DFT results

## titanium oxide (Ti3O) in P312, (0001)-plane biaxial strain: -1%
DFT-PBEsol results
relative change in the (0001) interplanar spacing: 0.584 %

## AuAg3 in Pmmn, +2.4% uniaxial strain along [010]
DFT-PBEsol results
remark: doubtful
energy relative to the unstrained structure: 3.844 meV/atom

## TiSe2O6 in P21/c, (100)-plane biaxial strain: +3%
SevenNet-0 (machine-learned potential) results
lowest optical-branch frequency at the BZ center (negative for an imaginary mode): 32.04 cm⁻¹

## ordered W0.6Mo0.4Si2 in Fmmm
PET-MAD-S 1.6 (machine-learned potential) results
VRH shear modulus G: 176.6 GPa
Hill-averaged Young's modulus: 408.3 GPa
Hill-averaged Poisson ratio: 0.156
longitudinal sound velocity vl (polycrystalline): 7.131 km/s
transverse sound velocity vt of the polycrystalline aggregate: 4.553 km/s
θD from the mean sound velocity: 628.6 K

## RuCu4Al7 intermetallic in Pmmm
DFT-PBE results
volume per atom: 16 A^3/atom

## tetragonal BaTiO3 in P4mm
DFT (r2SCAN) results
E_f: -3.5 eV atom⁻¹
measured: formation enthalpy -1641 kJ/mol (tetragonal)

## Ga2BP3 in Imm2, (001)-plane biaxial strain: +3%
RPBE results
electron band mass: 0.34 m_0

## CdPdAl2 intermetallic in Fm-3m
DFT-PBE results
calculated density: 6.732 g/cc
average nearest-neighbor distance ⟨dNN⟩: 2.796 Å
cell parameter a: 6.457 Å
average of the 8 shortest interatomic distances from the Cd site: 2.796 Å

## Ga2AlSb3 in Pm, +2% uniaxial strain along [001], other dimensions held
DFT (r2SCAN) results
average nearest-neighbor distance ⟨dNN⟩: 2.674 Å
shortest center-to-vertex distance in the Sb coordination polyhedron: 2.671 Å
longest Sb bond length in the first coordination shell: 2.707 Å

## manganese iron copper antimonide (Mn2FeCuSb2) in R3m
SCAN results
remark: doubtful: it includes the strain energy of another functional's geometry
E_f: 0.0 eV atom⁻¹

## CdZn3O4 in Imm2
DFT-PBEsol results
remark: doubtful: the gap is so narrow that the bands may be inverted
electron band mass: 0.11 m_0

## Na2HPO4 in P21, +1% uniaxial deformation along [010]
DFT (r2SCAN) results
cell parameter a: 5.348 Å
lattice parameter b: 6.883 Å
lattice parameter c: 5.421 Å
calculated density: 2.630 g/cc
average nearest-neighbor distance ⟨dNN⟩: 1.590 Å
shortest center-to-vertex distance in the Na coordination polyhedron: 2.275 Å
measured: unstrained Na2HPO4 (nahpoite, P21/m): density 2.58 g/cm³ (X-ray density from cell)

## GaAlNAs in P3m1, +1.5% uniaxial deformation along [1-100]
DFT-PBEsol results
remark: doubtful
energy relative to the unstrained structure: 1.214 meV/atom

## TiCrN2 in P3m1
PET-OMat-S (machine-learned potential) results
volume per atom: 11 A^3/atom

## ordered Ge0.375Si0.625 in Cmm2, +1.6% uniaxial deformation along [010]
DFT (r2SCAN) results
longest Si bond length in the first coordination shell: 2.413 Å
mean strain normal to the load axis: -0.309 %

## mercury copper phosphide (Hg2CuP) in Cmcm
LAK results
calculated band gap Eg: 0.0 eV

## BaFCl in F-43m, at 4 GPa
DFT (LDA) results
cell parameter a: 6.578 Å
calculated density: 4.475 g/cc
average nearest-neighbor distance ⟨dNN⟩: 2.848 Å
measured: BaFCl (phase not stated) at ambient pressure: density 4.51 g/cm³ (291 K, tetragonal)

## GaAl2 in Cmcm
DFT-PBE results
E_f: 0.0 eV atom⁻¹

## wurtzite CdTe in P63mc
DFT-PBE results
calculated minimum direct band gap: 0.798 eV
measured: CdTe (P63mc): band gap 1.47 eV (film, UV-Vis absorption)

## Sn8C7Ge in P3m1, (0001)-plane biaxial strain: -0.8%
DFT (LDA) results
mean density of states in a window of roughly ±0.4 eV centred on EF: 0.159 states/eV per atom

## gadolinium platinum silicide (GdPt2Si2) in I4/mmm
DFT-PBEsol results
mean density of states in a window of roughly ±0.2 eV centred on EF: 0.651 states/eV per atom
spin polarization ratio near the Fermi energy: -13.73 %
highest spin magnetic moment among all atomic sites: 6.958 μB

## aluminum zirconium oxide (Al2Zr2O7) in C2/m, external pressure of 8 GPa
DFT-PBEsol results
volume per atom: 11 A^3/atom

## yttrium indium nitride (YInN2) in P-3m1
DFT (r2SCAN) results
volume per atom: 14 A^3/atom

## SnTe in P63/mmc
DFT-PBE results
remark: doubtful: it includes the strain energy of another functional's geometry
total-energy difference E − E_Cmcm: 93.75 meV/atom